rev-vdW-DF2 predicts that a sheet of W2ReMoO8 has a vacuum work function of 5.13 eV. revPBE predicts that monoclinic ordered Zr0.5Ti0.5O2(100) surface in No. 12 (thickness t = 10.1 Å) has an electron affinity of 3.54 eV. DFT (LDA) gives a (110) film of AgCuAl2 (~8 Å thick) a vacuum work function of 4.56 eV. DFT (LDA) gives a neutral Zn monovacancy (4-fold site) in hexagonal Zn2Sn3O8 in No. 186 (26 atoms/cell) a total magnetization of the cell of 2 μB and a highest spin moment of any atom of 0.514 μB. SevenNet-0 (machine-learned potential) predicts that orthorhombic ScPb2BiO6 in No. 38 has a cell volume per atom of 15.4 Å³ per atom. PET-OMat-S (machine-learned potential) gives cubic ordered PbTe0.75S0.25 in No. 221 (remark: doubtful: the cell and its end members may not have kept one structure) an enthalpy of mixing ΔH_mix from the Fm-3m end members PbS and PbTe of 50.13 meV atom⁻¹. DFT (PBEsol) predicts that monoclinic Ti2FeNi3O8 in No. 12 has a cell volume per atom of 10.2 Å³ per atom. DFT (PBEsol) gives rhombohedral PbCdTe2(11-20) surface in No. 166 (thickness t = 8.8 Å) a theoretical energy band gap of 0.48 eV. DFT (PBEsol) predicts that Bi substituting for Te (3-fold site) in a sheet of GeSb2Se2Te2 (1 in 8) (remark: doubtful) has a vacuum work function of 4.76 eV. DFT (PBE) predicts that cubic BaPbSn2O6 in No. 225 (remark: doubtful) has a hole effective mass (harmonic mean over directions) of 1.188 m_e. DFT (r2SCAN) predicts that monoclinic molybdenum diarsenide in No. 12 has a ΔE_f of -0.28 eV atom⁻¹. DFT (PBE) gives orthorhombic ZrMoSi(110) surface in No. 69 (thickness t = 6.6 Å) a ⟨d_NN⟩ of 2.612 Å, a vertical distance between the film's topmost and bottommost nuclei of 5.486 Å and a shortest interatomic distance d_min of 2.522 Å. DFT (PBEsol) gives a sheet of Nb3WTe6S2 a ΔE_f of -0.52 eV atom⁻¹. PW91 predicts that FeB-type zirconium monosilicide(010) surface (thickness t = 3.8 Å) has a theoretical energy band gap of 0.00 eV. Experimentally, bulk ZrSi (B27, Pnma) has a band gap of 0 eV (metallic, no gap). SevenNet-0 (machine-learned potential) predicts that wurtzite indium antimonide(10-10) surface (thickness t = 4.0 Å) has a surface energy per unit area of 0.28 J m-2. DFT (PBEsol) predicts that monoclinic Al3InGaAs5 in No. 6 has a hole effective mass (harmonic mean over directions) of 0.164 m_e and an enthalpy of mixing ΔH_mix from the Cm end members In4GaAs5 and Al4GaAs5 of 5.652 meV atom⁻¹. DFT (r2SCAN) predicts that tetragonal bismuth oxyselenide in No. 139 (remark: doubtful: it includes the strain energy of another functional's geometry) has a ΔE_f of -1.09 eV atom⁻¹. Experiment gives it a formation enthalpy of -438 kJ/mol (give or take 0.035, at 298 K, from decomposition pressures). DFT (PBE) gives hexagonal Sc4CdPb(11-20) surface in No. 187 (thickness t = 5.0 Å) (remark: doubtful: it includes the strain energy of another functional's geometry) a surface energy per unit area of 1.11 J m-2. DFT (r2SCAN) gives the (010) surface of Sn2Si2Ge3C in Cm (3.9 Å film) a vacuum work function of 4.65 eV. DFT (PBE) gives a neutral H interstitial in HfZr7N8 in C2/m (32-atom cell) an electronic density of states near the Fermi level (within about 0.4 eV) of 0.329 states/eV per atom. WC gives monoclinic Ru2NiPt3Al6 in No. 8 an electronic density of states near the Fermi level (within about 0.4 eV) of 0.375 states/eV per atom. PET-MAD-S 1.6+D3(BJ) (machine-learned potential) predicts that triclinic ordered ZrBr2.5Cl1.5 in No. 1 has a compression modulus of 12 GPa. DFT (r2SCAN) gives a neutral Ta monovacancy (site 1 of 2) in monoclinic HfZrTa2O8 in No. 6 (24 atoms/cell) a mean outward displacement of first-shell atoms from the defect site of 0.171 Å and a maximum atomic displacement in the host lattice of 0.251 Å. DFT (PBEsol) gives monoclinic InGaAlP3(010) surface in No. 8 (thickness t = 5.9 Å) an electron affinity of 4.96 eV. DFT (LDA) predicts that the (001) surface of alpha-cristobalite SiO2 in P43212 (5.2 Å film) has a ⟨d_NN⟩ of 1.566 Å, a vertical distance between the film's topmost and bottommost nuclei of 3.547 Å and a shortest interatomic distance d_min of 1.523 Å. DFT (PBEsol) predicts that orthorhombic ordered Sn0.25Si0.25Ge0.5(010) surface in No. 42 (14.8 Å slab, dangling bonds saturated with H) has an ionization potential (IP) of 4.33 eV. DFT (PBEsol) predicts that Hf substituting for Ta (site 3 of 3) in orthorhombic Ta3VO10 in No. 38 (1 out of 9) has a total magnetization of the cell of 1 μB and a highest spin moment of any atom of 0.196 μB. DFT (PBE) gives a (11-20) film of lanthanum lutetium oxide (slab thickness of about 8 Å, indexed in the ordered cell, La atoms nearest the surface replaced with Sc) a ⟨d_NN⟩ of 2.094 Å, a separation of the outermost nuclei along the surface normal of 5.817 Å and a substituent–host nearest-neighbor distance in the film of 1.984 Å. DFT (r2SCAN) gives cubic TaAl12(001) surface in No. 204 (thickness t = 11.5 Å) an electronic density of states near the Fermi level (within about 0.2 eV) of 0.381 states/eV per atom. DFT (PBE) gives the (100) surface of CoNi2Si6 in I4/mmm (5.7 Å film) a surface energy per unit area of 1.49 J m-2. DFT (r2SCAN) gives the (100) surface of AlTaO4 in C2/m (17.4 Å film) an electron affinity of 3.63 eV. rev-vdW-DF2 gives monoclinic SnGeSb4S3Te5 in No. 6 a crystal density of 5.770 g/cm^3, a ⟨d_NN⟩ of 2.808 Å, a unit-cell parameter a of 7.051 Å, a length of lattice vector b of 4.149 Å, a c of 14.17 Å and a conventional unit-cell parameter β of 101.3 °.